1. Ge2SSe (Pmc2_1, #26), freestanding sheet, 3-layer slab: optB88-vdW calculated electronic band gap 0.98 eV; vs measured: bulk Ge2SSe (alloy, Pnma): band gap = 1.38 eV (polarised absorption and photoreflectance)